First-principles data

PBEsol gives Cu₃Sn (P6₃/mmc, no. 194) (ε_biax = -2% in the (0001) plane) a DOS within ~0.2 eV of E_F of 0.251 states/eV per atom.

MACE-MPA-0 (machine-learned potential) gives LaSc₂N₃ (P-3m1, no. 164) a lowest zone-center optical phonon frequency (negative if imaginary) of 95.28 cm⁻¹.

vdW-DF predicts that HfPdSe₄ (P2/m, no. 10) has an E_form of -0.76 eV/atom.

PBE+rVV10L predicts that MoFeCdAl₉ (P-6m2, no. 187) has a DOS within ~0.4 eV of E_F of 0.474 states/eV per atom.

rVV10 predicts that ScVBr6 (P-31m) (-2% uniaxial strain along [1-100]) has a lattice parameter along the a axis of 6.439 Å, a cell length c of 6.399 Å, a mass density of 4.104 g/cc, a mean NN distance of 2.584 Å, a shortest center-to-vertex distance in the V coordination polyhedron of 2.571 Å and a distance from vanadium to the furthest atom in its first coordination sphere of 2.576 Å.

PBE+U gives KMn2O3 (R-3m) a lattice parameter along the a axis of 6.236 Å and a cell length c of 18.49 Å.

PBEsol gives CdSnAl₄O₈ (C2/m, no. 12) a hole effective mass (harmonic mean over directions) of 1.352 m_e.

revTPSS predicts that Ti₂MoVSi₄ (Pmmm, no. 47) has an atomic volume of 13.8 Å^3/atom.

PET-MAD-S 1.6 (machine-learned potential) gives rutile TiO₂ (P4₂/mnm, no. 136) an atomic volume of 10.4 Å^3/atom. In experiments on it, the volume is 10.39 Å³/atom (300 K, diffraction).

HSE03 predicts that hexagonal CsMgCl₃ (P6₃/mmc, no. 194) (under uniaxial strain of +1.5% in the [0001] direction, other dimensions fixed) has a computed lowest direct bandgap of 6.146 eV. When unstrained CsMgCl3 (P63/mmc) is measured, the band gap is 8.5 eV.

PET-OMat-S (machine-learned potential) predicts that Ni₂GeSi (Pmn2₁, no. 31) (-1.5% uniaxial strain parallel to [100]) has an atomic volume of 12.8 Å^3/atom.

PBEsol predicts that BaFe2P2 (I4/mmm) (-2% biaxial strain in the (100) plane) has a DOS within ~0.2 eV of E_F of 0.491 states/eV per atom, a strain energy per atom of 8.331 meV per atom and a ⟨σ_∥⟩ (tension positive) of -3.876 GPa.

PBEsol gives Mg2ScTaO6 (P4/mmm) a computed bandgap energy of 1.14 eV.

RPBE gives an ultrathin sheet of WTaTe₄ (biaxial strain ε_∥ = -1.5%) a vacuum work function of 4.65 eV.

PBEsol predicts that cubic perovskite KNbO₃ has a highest Gamma-point phonon wavenumber of the calculated cell of 879.3 cm⁻¹.

PET-OMAD-S (machine-learned potential) predicts that Zr₂Ga₃Al₃ (I-4m2, no. 119) (ε_biax = +0.8% in the (001) plane) has an atomic volume of 16.9 Å^3/atom.